Calculated properties

Task: estimate the r²SCAN+U result for monoclinic F$_7$LiNiV [C2, no. 5].
Answer: maximum on-site magnetic moment 1.75 μB, magnetization 0.00 T and magnetic energy difference ΔE = E$_{other}$ − E$_{FM}$ (lowest-energy other order) -5 meV per magnetic atom

Q: What does r2SCAN give for orthorhombic CaCu$_4$Y [Imm2, no. 44]?
A: The mass density is 5.91 g cm⁻³, the decomposition energy ΔE$_d$ (compound minus competing phases) is 22 meV atom⁻¹, the E$_{coh}$ per atom is 3.79 eV/atom and the DOS at E$_F$ is 0.52 per eV per atom.

Task: estimate the r²SCAN+rVV10 result for rhombohedral Fe$_3$Li$_5$S$_7$ [R3, no. 146].
Answer: heat of formation -1.0 eV/atom

Task: estimate the r²SCAN+rVV10 result for triclinic Br$_6$PtS$_2$ [P$\bar{1}$, no. 2].
Answer: cell volume per atom 28 Å³/atom

Q: What does r2SCAN give for monoclinic K$_2$NaO$_4$V [C2/m, no. 12]?
A: The cell volume per atom is 16 Å³/atom.

Task: estimate the PBE result for senarmontite (O$_3$Sb$_2$).
Answer: computed minimum direct band gap 3.59 eV
As measured, O3Sb2 (Pccn) has a band gap of 3.32 eV (powder, UV-Vis diffuse reflectance).

Q: What does HSE06 give for Pa8Ni6In [R-3]?
A: The computed electronic band gap is 0.0 eV.

Task: estimate the PBE result for monoclinic CrFe$_5$N$_2$ [C2, no. 5].
Answer: cell volume per atom 10 Å³/atom

Q: What does PBE give for monoclinic ORbTl [C2/m, no. 12]?
A: The mass density is 6.22 g cm⁻³ and the E$_{coh}$ per atom is 2.89 eV/atom.

Q: What does r²SCAN+rVV10 give for tetragonal Br$_2$ClCsPb [P4/mmm, no. 123]?
A: The heat of formation is -1.6 eV/atom.

Task: estimate the r²SCAN+rVV10 result for tetragonal B$_2$CNdPt$_2$ [I4/mmm, no. 139].
Answer: cell volume per atom 13 Å³/atom

Task: estimate the r²SCAN+U result for trigonal ClIMn [P$\bar{3}$m1, no. 164].
Answer: cell volume per atom 30 Å³/atom

Task: estimate the r²SCAN+U result for tetragonal CrMnO$_6$V [P4$_2$nm, no. 102] (remark: the magnetic order is undecided).
Answer: net magnetic moment μ 0.0 Bohr magnetons per atom

Q: What does r2SCAN give for triclinic Au$_2$BaC$_6$CdN$_6$ [P1, no. 1]?
A: The cell volume per atom is 22 Å³/atom.

Task: estimate the r²SCAN+U result for orthorhombic HgO$_3$V [Pnma, no. 62].
Answer: largest altermagnetic splitting between spin-up and spin-down bands 0.10 eV, average AM spin splitting 0.022 eV and energy of the lowest non-altermagnetic order relative to the lowest altermagnetic order 3.9 meV per magnetic atom

Task: estimate the r2SCAN result for half-Heusler AuLuSn.
Answer: net magnetic moment μ 0.0 Bohr magnetons per atom

Q: What does PBE give for orthorhombic CoPd$_2$ [Immm, no. 71]?
A: The maximum on-site magnetic moment is 2.11 μB, the magnetization is 0.74 T, the magnitude of the spin polarization at the Fermi level is 71 % and the magnetic energy difference ΔE = E$_{other}$ − E$_{FM}$ (lowest-energy other order) is 118 meV per magnetic atom.

Q: What does r2SCAN give for monoclinic CuF$_4$Li$_2$ [P2/c, no. 13]?
A: The maximum on-site magnetic moment is 0.76 μB, the magnetization is 0.00 T and the magnetic energy difference ΔE = E$_{other}$ − E$_{FM}$ (lowest-energy other order) is -1 meV per magnetic atom.

Task: estimate the r2SCAN result for orthorhombic BrIn [Cmcm, no. 63].
Answer: mass density 4.97 g cm⁻³, decomposition energy ΔE$_d$ (compound minus competing phases) -25 meV atom⁻¹ and E$_{coh}$ per atom 2.63 eV/atom
Measurements on it find a density of 4.96 g/cm³ (orthorhombic, 298 K).

Q: What does r2SCAN give for monoclinic O$_3$V$_7$ [C2/m, no. 12] (non-spin-polarized)?
A: The compression modulus is 241 GPa.

Task: estimate the HSE06 result for LaBiO3 [R3c].
Answer: cell volume per atom 18 Å³/atom

Task: estimate the PBEsol result for rhombohedral Rb$_2$ScSmTe$_4$ [R$\bar{3}$m, no. 166] (remark: 4f levels left out).
Answer: computed electronic band gap 0.9 eV

Q: What does DD-RSH-CAM with spin-orbit coupling give for cubic Cl$_6$K$_2$Sn [Fm$\bar{3}$m, no. 225]?
A: The computed excess of the smallest direct bandgap over the fundamental bandgap at the DD-RSH-CAM level is 0.00 eV.

Q: What does PBEsol, at 300 K with vibrations give for hexagonal PbPdY [P$\bar{6}$2m, no. 189]?
A: The V(300 K) from PBEsol including phonons is 22.28 Å³/atom.